[SevenNet-0 (machine-learned potential)] Mg3VO4 (space group Cmmm): volume per atom = 9.9 A^3/atom
[PBEsol] InScNa2Cl6 (space group R3), +2.25% [1-100] uniaxial strain: volume per atom = 26.5 A^3/atom
[r2SCAN] ordered InAs0.4Sb0.6 (space group Immm), lattice parameters set to In5P2Sb3 values: ⟨dNN⟩ = 2.861 Å, avg. NN distance at the As site (6 neighbors) = 2.852 Å
[PBEsol] Fe2Au6Li (space group C2/m): avg. NN distance at the Li site (12 neighbors) = 2.770 Å
[HSE06] cubic perovskite lithium metatantalate: bulk modulus B0 = 219 GPa [observed: LiTaO3 (trigonal, R3c): bulk modulus = 126.36 GPa (298 K, adiabatic, Hill average of single-crystal elastic constants)]
[HSE06] Zn3Pb2STe4 (space group R3m): calculated band gap = 0.90 eV
[PBEsol+DMFT] ZnNi2Sc2 (space group Immm), P = 2 GPa: maximum long-time d-shell magnetic moment in the paramagnetic phase = 0.015 μ_B, max. d-shell μ_inst = 0.986 μ_B, quasiparticle mass enhancement = 1.077
[r2SCAN+D3(BJ)] ordered WS1.5Se0.5 (space group Cm), (100)-plane biaxial strain: +2.4%: unit-cell parameter a = 12.58 Å, unit cell dimension b = 3.280 Å, lattice parameter c = 5.676 Å, crystal density = 7.787 g/cm³, ⟨dNN⟩ = 2.440 Å, minimum first-shell distance around W = 2.414 Å
[SevenNet-l3i5 (machine-learned potential)] Ga3AlAg4Se8 (space group C2) (remark: without LO-TO splitting): top zone-centre optical mode = 332 cm-1
[DD-RSH-CAM] La2RbCsO4 (space group P-6m2), -2% [1-100] uniaxial strain: calculated min. direct gap = 5.633 eV, optical transition energy (median) = 11.56 eV
[B3LYP] AlKSe2 (space group I4/mcm), (001)-plane biaxial strain: -2.4%: strong optical absorption onset E_onset at 10 μm⁻¹ = 5.049 eV, reflectance at 589 nm = 14.16 %, real part of the complex refractive index at 589 nm = 2.207, extinction coefficient at 589 nm = 0.000, real part of the complex refractive index at 193 nm = 3.300, extinction coefficient at 193 nm = 1.467
[PBEsol+DMFT] Pd8Os (space group I4/mmm): maximum long-time d-shell magnetic moment in the paramagnetic phase = 0.050 μ_B, max. d-shell μ_inst = 0.749 μ_B, quasiparticle mass enhancement = 1.072
[PBEsol] AlSiO3 (space group P-31m), +1% uniaxial strain along [1-100] (remark: doubtful): effective mass of electrons = 1.06 mₑ
[r2SCAN+rVV10] GeBi2Te4 (space group R-3m), -1.2% [11-20] uniaxial strain: unit-cell parameter a = 4.326 Å, lattice parameter c = 42.27 Å, crystal density = 7.331 g/cm³, ⟨dNN⟩ = 3.017 Å, minimum first-shell distance around Bi = 3.041 Å, distance from Bi to its farthest first-shell neighbor = 3.257 Å [observed: unstrained GeBi2Te4 (R-3m): a = 4.318, c = 41.217 Å (300 K, powder XRD); unstrained GeBi2Te4 (hexagonal, R-3m): density = 7.54 g/cm³ (experimental density)]
[r2SCAN] HfTe3 (space group P4/nmm) (remark: doubtful): density of states within about 0.2 eV of the Fermi energy = 0.615 states/eV per atom
[HSE06+BSE] ilmenite-type magnesium titanium trioxide, -1.5% [0001] uniaxial strain: exciton binding energy (lowest direct state) = 0.933 eV, spectral position of the lowest-energy bright exciton = 4.470 eV, real part of the complex refractive index at 589 nm with excitonic effects = 2.228 [observed: unstrained MgTiO3 (geikielite (hexagonal), R-3): refractive index = 2.19 (mean index)]
[AM05] layered perovskite SRO214 (space group I4/mmm), P = 5 GPa: density of states within about 0.2 eV of the Fermi energy = 0.464 states/eV per atom
[r2SCAN] alpha-ditantalum carbide (remark: without LO-TO splitting): top zone-centre optical mode = 652 cm-1
[r2SCAN] IrRhMnHf (space group P-42m): density of states within about 0.4 eV of the Fermi energy = 0.276 states/eV per atom, DOS spin polarization near EF = 2.85 %, maximum site-projected spin moment = 4.065 μ_B
[PBEsol+DMFT] Co3FeB4 (space group Pm): calculated band gap = 0.00 eV
[LDA] LiSrSeF (space group P4/nmm): Voigt–Reuss–Hill shear modulus = 35.07 GPa, Young's modulus (Voigt–Reuss–Hill average) = 86.77 GPa, elastic modulus C11 = 116.4 GPa, elastic modulus C12 = 22.45 GPa, elastic modulus C13 = 37.96 GPa
[PBEsol] CrW4NbTiTa (space group R-3m), R-3m atomic arrangement with 100% mixed pairs: longitudinal sound velocity vl (polycrystalline) = 4.927 km/s, polycrystalline shear wave velocity = 2.376 km/s, Debye temperature from elastic constants = 318.6 K
[PET-OMat-S+D3(BJ) (machine-learned potential)] AlGa3As3Sb (space group R3m), (0001)-plane biaxial strain: +2.4%: strain-induced change in total energy = 11.60 meV/atom, half-trace of the in-plane stress tensor (compression negative) = 3.037 GPa
[PBEsol] NbW3Mo (space group Fmm2), +1% uniaxial strain along [010]: volume per atom = 16.0 A^3/atom
[PBEsol] VNb6 (space group R-3), (0001)-plane biaxial strain: +1.5%: volume per atom = 17.0 A^3/atom
[DD-r2SCANH] C2H6Hg (space group P21/c): calculated min. direct gap = 6.583 eV
[HSE06] MoWNbSe6 (space group Cm): calculated band gap = 0.00 eV
[PET-OMAD-S (machine-learned potential)] ordered BaMg0.75Cd0.25 (space group P4/mmm): enthalpy of formation = -0.10 eV/atom
[optB88-vdW] FeAc2NaO6 (space group Fm-3m) (remark: not the ground state): maximum site-projected spin moment = 2.297 μ_B
[AM05] purple plague (AuAl2) (space group Fm-3m): density of states within about 0.2 eV of the Fermi energy = 0.301 states/eV per atom, ⟨vF⟩ = 11.04 10⁵ m/s
[r2SCAN] Ti2Hf2N (space group Cmmm): Debye temperature from elastic constants = 298.8 K
[PBEsol] MnFePtCo (space group Imm2), -2.4% uniaxial strain along [100]: unit-cell parameter a = 3.498 Å, unit cell dimension b = 3.670 Å, lattice parameter c = 7.337 Å, crystal density = 12.86 g/cm³, ⟨dNN⟩ = 2.512 Å, minimum first-shell distance around Co = 2.490 Å